Calculated properties

SrSnSe2 (P4/mmm) was studied in r2SCAN, where its formation energy equals -1.4 eV atom⁻¹. Within CHGNet 0.3.0 (machine-learned potential), B20 MnSi (P213) (+0.5% biaxial strain in the (110) plane) is found to have a V/N of 11 Å3/atom. As measured, unstrained MnSi (P213) has a volume of 11.84 Å³/atom (diffraction).